Simulation summary

When Heusler MnCo2Si (Fm-3m) (-1% biaxial strain in the (111) plane) is calculated with HSE06, the DOS within ~0.2 eV of EF is 0.193 states/eV per atom, the near-EF spin polarization is 74.09 % and the maximum local spin moment is 3.409 μB. As measured, unstrained MnCo2Si (Heusler, Fm-3m) has an ordered moment of 3.57 μB (for Mn).
We ran PBEsol on LaCoGe3 (I4mm) (-1% biaxial strain in the (001) plane) and found that its calculated energy band gap is 0.00 eV. Experiment gives unstrained LaCoGe3 (I4mm) a band gap of 0 eV (a metal, no gap).
We ran PBEsol+DMFT on Pd2BiTe (P-6m2) (ε_[1-100] = -2.4%, uniaxial) and found that its largest local d moment surviving at long times in the paramagnet is 0.030 μB, its maximum instantaneous local moment of a d shell is 0.706 μB and its quasi-particle mass in units of the bare band mass is 1.022.
When LaZnPTe (R-3m) is calculated with HSE06+D3(BJ) (remark: doubtful: it includes the strain energy of another functional's geometry), the heat of formation is -1.01 eV atom⁻¹.
We ran r2SCAN on SrIr2P2 (I4/mmm) (ε_[110] = -3%, uniaxial) and found that its DOS within ~0.2 eV of EF is 0.381 states/eV per atom, its energy difference ΔE with respect to the unstrained lattice is 16.69 meV per atom and its axial stress under uniaxial loading (tensile positive) is -9.929 GPa.
When PtZrSe3Te (Pm) is calculated with HSE06 (remark: doubtful), the calculated minimum direct energy gap is 0.370 eV.
When Y2Pt3Pd3 (Pmmm) (under biaxial strain of +2% in the (001) plane) is calculated with r2SCAN, the DOS within ~0.2 eV of EF is 0.646 states/eV per atom, the energy difference ΔE with respect to the unstrained lattice is 6.972 meV per atom and the ⟨σ∥⟩ (tension positive) is 3.106 GPa.
We ran HSE06 on ZrNbSe2Te2 (P-3m1) and found that its calculated energy band gap is 0.00 eV.
We ran PBEsol on Ba2Pd6SiAs (R-3m) and found that its V/N is 20.7 Å^3/atom.
When MnMoSe3Te (Pm) is calculated with PBEsol+DMFT, the largest local d moment surviving at long times in the paramagnet is 1.999 μB and the maximum instantaneous local moment of a d shell is 2.734 μB.
When ordered Cd0.125Zn0.875Te (P3m1) is calculated with r2SCAN-L, the calculated energy band gap is 1.30 eV.
When La2AgSb2O (C2/m) is calculated with r2SCAN (remark: doubtful: it includes the strain energy of another functional's geometry), the heat of formation is -1.74 eV atom⁻¹.
We ran Hartree-Fock on NiGeO3 (R-3) (R-3 configuration, 62% heteroatomic pairs) (remark: not the ground state) and found that its net magnetic moment μ is 0.40 μB per atom.
We ran PBEsol on bismuth oxyselenide (Bi2O2Se) (I4/mmm) (ε_[100] = +1.5%, uniaxial) and found that its energy difference ΔE with respect to the unstrained lattice is 1.504 meV per atom and its axial stress under uniaxial loading (tensile positive) is 1.803 GPa.
We ran r2SCAN+D3(BJ) on C10H10Cl2HgN6O2 (P-1) and found that its lattice parameter a is 3.765 Å, its cell length b is 6.337 Å, its length of lattice vector c is 14.58 Å, its density is 2.546 g/cc, its average nearest-neighbour interatomic distance is 1.272 Å and its d_min(H–first shell) is 1.010 Å. Experimentally, it has a = 3.845, b = 6.417, c = 14.854 Å (single crystal, 298 K, single-crystal X-ray diffraction, on the paper's own axes).
When Ni3PtAu2Cu9 (Cm) is calculated with r2SCAN, the DOS within ~0.4 eV of EF is 0.581 states/eV per atom, the near-EF spin polarization is -40.55 % and the maximum local spin moment is 0.558 μB.